1. rock salt ZnTe: GGA-PBEsol average volume per atom 23 Å³ per atom [experiment: ZnTe (F-43m): volume 28.22 Å³/atom (diffraction)]
2. LiOsCl6 in P-1, no. 2: optPBE-vdW calculated band-gap energy 0.3 eV
3. K2YO6I in Fm-3m, no. 225: HSE unit-cell edge length a 8.215 angstrom, crystallographic density Dx 4.673 g/cm^3, average nearest-neighbour interatomic distance 2.114 angstrom, minimum distance from Y to its nearest neighbors 2.238 angstrom, longest Y–X distance (X = first-shell neighbor) 2.238 angstrom
4. InAl3P3Sb in Amm2, no. 38: PET-OMat-S (machine-learned potential) Debye temperature ΘD from the average sound velocity 350.6 K
5. LiAlSe2 in P-3m1: r²SCAN average volume per atom 19 Å³ per atom
6. Ge3Sn6C in R3m, no. 160: vdW-DF calculated band-gap energy 0.0 eV
7. MgSnAsSb in R3m, no. 160: r²SCAN frequency of the lowest Γ-point optical mode (negative values denote imaginary frequencies) 48.05 cm⁻¹, mean κ_lat (T = 300 K) 13.00 W/m·K, κph(300 K) perpendicular to the c axis 15.77 W/m·K, κph ∥ c at room temperature 7.472 W/m·K, isotropic average of the lattice thermal conductivity tensor at room temperature in the absence of isotopic disorder 13.48 W/m·K
8. Eu4AgAs in Cmmm, no. 65: HSE06+D3(BJ) frequency of the lowest Γ-point optical mode (negative values denote imaginary frequencies) 54.65 cm⁻¹